DFT results

LaYO3 (P1), neutral O vacancy (site 7 of 9), 30-atom cell by HSE06@PBE => theoretical maximum bandgap in the neighbourhood of the Fermi energy 3.659 eV, theoretical gap between the highest occupied and lowest unoccupied levels 1.284 eV
Mo₂Se₃Te (P3̄m1, trigonal) by HSE06@PBE => theoretical maximum bandgap in the neighbourhood of the Fermi energy 0.883 eV, theoretical gap between the highest occupied and lowest unoccupied levels 0.883 eV [measured: Mo2Se3Te (alloy, P63/mmc): optical gap = 1.42 eV (1 layer, photoluminescence peak)]
SiGe (I4̄m2, tetragonal) by DFT-r2SCAN => theoretical maximum bandgap in the neighbourhood of the Fermi energy 0.674 eV, theoretical gap between the highest occupied and lowest unoccupied levels 0.674 eV [measured: Si0.5Ge0.5 (alloy, amorphous): optical gap = 1.45 eV (film, hydrogenated a-Si,Ge:H, about 50 at.% Ge, glow discharge, Tauc plot)]
HgZn₅Se₂Te₄ (P3m1, trigonal), As substitutional on Se (next to 3 Hg and 1 Zn), 1 in every 6 substituted by DFT (LDA) => theoretical maximum bandgap in the neighbourhood of the Fermi energy 0.343 eV, theoretical gap between the highest occupied and lowest unoccupied levels 0.000 eV
Cs2PdI6 (Fm-3m) by DFT-HSE06 => theoretical maximum bandgap in the neighbourhood of the Fermi energy 0.383 eV, theoretical gap between the highest occupied and lowest unoccupied levels 0.383 eV
WMoSeTe₃ (P3m1, trigonal), neutral missing Te atom (site 1 of 3), 24-atom supercell by HSE06@PBE (remark: doubtful) => theoretical maximum bandgap in the neighbourhood of the Fermi energy 0.635 eV
Ga₄Te₃Se (P3m1, trigonal), neutral Te on the Se site, 32-atom supercell by r2SCAN+D3(BJ) (remark: doubtful) => theoretical maximum bandgap in the neighbourhood of the Fermi energy 0.611 eV
Mg₂TiGeO₆ (R3, rhombohedral), neutral missing Mg atom (site 2 of 2), 40-atom supercell by DFT-PBE => theoretical maximum bandgap in the neighbourhood of the Fermi energy 2.958 eV, theoretical gap between the highest occupied and lowest unoccupied levels 0.105 eV
In₂GaAsP₂ (Cc, monoclinic), Sn substitutional on In (next to 1 As and 3 P), 8.33% Sn doping by mBJ => theoretical maximum bandgap in the neighbourhood of the Fermi energy 1.210 eV, theoretical gap between the highest occupied and lowest unoccupied levels 0.000 eV
SrPb₃S₂Se₂ (R3̄m, rhombohedral) by DFT-PBEsol => theoretical maximum bandgap in the neighbourhood of the Fermi energy 0.697 eV, theoretical gap between the highest occupied and lowest unoccupied levels 0.697 eV
Ba2LaTaO6 (R-3), neutral O vacancy, 40-atom cell by DFT-PBEsol => theoretical maximum bandgap in the neighbourhood of the Fermi energy 2.942 eV, theoretical gap between the highest occupied and lowest unoccupied levels 0.379 eV
K2NaCl3 (P-3m1), Se substituting for Cl (next to 6 K), under +1.5% of biaxial strain in the (0001) plane ({111} on the underlying cubic axes), 8.33% Se by PBEsol+D3(BJ) => theoretical maximum bandgap in the neighbourhood of the Fermi energy 3.827 eV, theoretical gap between the highest occupied and lowest unoccupied levels 0.000 eV
Li3PS4 (Fmm2), Si substituting for P, under -0.75% of biaxial strain in the (110) plane (on the ordered crystal's own axes), 1 in 4 by DFT-PBE (remark: doubtful: the moment doesn't fit the electron count, so bands are partly filled on this k-mesh) => theoretical maximum bandgap in the neighbourhood of the Fermi energy 2.745 eV, theoretical gap between the highest occupied and lowest unoccupied levels 0.000 eV
zincblende CdTe (F4̄3m, cubic), neutral Cd interstitial, 32-atom supercell by PBE0@PBE (remark: doubtful) => theoretical maximum bandgap in the neighbourhood of the Fermi energy 0.943 eV [measured: undoped CdTe (sphalerite, F-43m): band gap = 1.5 eV (at Γ)]
ZnS (P3m1) by DFT-PBE => theoretical maximum bandgap in the neighbourhood of the Fermi energy 2.078 eV, theoretical gap between the highest occupied and lowest unoccupied levels 2.078 eV [measured: ZnS (zincblende, F-43m): band gap = 3.7 eV (300 K)]
cristobalite-type BPO₄ by PW91 => theoretical maximum bandgap in the neighbourhood of the Fermi energy 7.472 eV, theoretical gap between the highest occupied and lowest unoccupied levels 7.472 eV